DFT results

Na2PtO2 [Immm] | r2SCAN+rVV10 | average volume per atom: 13 Å³/atom [observed: volume 13.71 Å³/atom (diffraction)]
monoclinic La<sub>2</sub>NI<sub>3</sub> [C2/c, no. 15] | r²SCAN | average volume per atom: 33 Å³/atom
cubic Fr<sub>2</sub>SiF<sub>6</sub> [Fm-3m, no. 225] | HSE | average volume per atom: 22 Å³/atom
orthorhombic magnesium tungstate [P2<sub>1</sub>2<sub>1</sub>2, no. 18] | r2SCAN+rVV10 | average volume per atom: 11 Å³/atom [observed: MgWO4 (P2/c): volume 10.98 Å³/atom (diffraction)]
LuOs3B2 [P6/mmm] | GGA-PBE | average volume per atom: 13 Å³/atom [observed: volume 13.16 Å³/atom (diffraction)]
monoclinic thorium titanate [C2/m, no. 12] | r2SCAN+D4 | average volume per atom: 13 Å³/atom [observed: volume 12.84 Å³/atom (diffraction)]
hexagonal SrPt<sub>3</sub>B<sub>2</sub> [P6/mmm, no. 191] | r²SCAN | average volume per atom: 15 Å³/atom
Li2SrGeS4 [I-42m] | rev-vdW-DF2 | average volume per atom: 21 Å³/atom [observed: volume 20.73 Å³/atom (293 K, diffraction)]
monoclinic CsSb<sub>2</sub>F<sub>7</sub> [C2, no. 5], spin polarisation off | r²SCAN | average volume per atom: 20 Å³/atom [observed: CsSb2F7 (C2/c): volume 18.58 Å³/atom (diffraction)]
tetragonal Hf<sub>3</sub>Ta<sub>4</sub>Pd [P4/mmm, no. 123] | r²SCAN | average volume per atom: 19 Å³/atom
tetragonal Ac<sub>2</sub>O<sub>2</sub>Te [I4/mmm, no. 139] | r²SCAN | average volume per atom: 25 Å³/atom
tetragonal potassium tetracyanopalladate(II) [I4<sub>1</sub>/amd, no. 141] | PBE0 | average volume per atom: 20 Å³/atom [observed: K2Pd(CN)4 (P21/c): volume 20.44 Å³/atom (diffraction)]
orthorhombic Pd<sub>3</sub>Te<sub>2</sub> [Cmcm, no. 63] | r²SCAN | average volume per atom: 20 Å³/atom
monoclinic SrP<sub>2</sub> [P2<sub>1</sub>/m, no. 11] | r2SCAN+rVV10 | average volume per atom: 26 Å³/atom
CaInAlS4 [I-4] | r²SCAN | average volume per atom: 24 Å³/atom
PdSeS [P213] | r²SCAN | average volume per atom: 19 Å³/atom
tetragonal Na<sub>5</sub>Li<sub>4</sub>Ta<sub>3</sub>S<sub>12</sub> [I-42m, no. 121] | HSE | average volume per atom: 25 Å³/atom
cubic Li<sub>2</sub>CuGe [F-43m, no. 216] | r²SCAN | average volume per atom: 13 Å³/atom
orthorhombic potassium tetrafluoroscandate [Cmcm, no. 63] | GGA-PBEsol | average volume per atom: 17 Å³/atom [observed: KScF4 (C2/m): volume 16.71 Å³/atom (293 K, diffraction)]
hexagonal ScVNi<sub>3</sub>Pt<sub>3</sub> [P6<sub>3</sub>/mmc, no. 194] | r²SCAN | average volume per atom: 14 Å³/atom
Cs6PtPb8 [R-3] | r2SCAN+rVV10 | average volume per atom: 46 Å³/atom
KH [Fm-3m] | HSE06+D3 | average volume per atom: 21 Å³/atom [observed: volume 23.15 Å³/atom (diffraction)]
hexagonal ordered Ba<sub>0.5</sub>Sr<sub>0.5</sub>Pt [P-6m2, no. 187] | r²SCAN | average volume per atom: 29 Å³/atom
NdPtSb [P63mc] | GGA-PBEsol | average volume per atom: 23 Å³/atom